1. AgCs$_2$F$_6$Ni [Pmma]: r2SCAN+U ρ 5.69 g cm⁻³, density of states at the Fermi level 0.047 per eV per atom
2. Cl$_6$Cu$_2$Pb [P2$_1$]: r2SCAN+rVV10 net magnetic moment μ 0.00 μ_B/atom
3. I$_2$N$_2$NbY [P2$_1$/m]: r2SCAN+D4 ρ 5.05 g cm⁻³
4. rock-salt calcium sulphide: r2SCAN+rVV10 volume per atom 22.8 A^3/atom [experiment: volume = 23.03 Å³/atom (diffraction)]
5. Mn$_2$O$_6$ReTc [R3]: DFT (r2SCAN) formation energy -1.71 eV/atom
6. MgNaSb [F$\bar{4}$3m]: DFT (r2SCAN) net magnetic moment μ 0.00 μ_B/atom
7. HgSc2F8 [C2/m]: DFT (r2SCAN) formation energy -3.48 eV/atom
8. barium monoferrite [Ama2]: r2SCAN+U ρ 4.56 g cm⁻³ [experiment: BaFe2O4 (hexagonal, P63/mmc): density = 4.78 g/cm³ (298 K, X-ray)]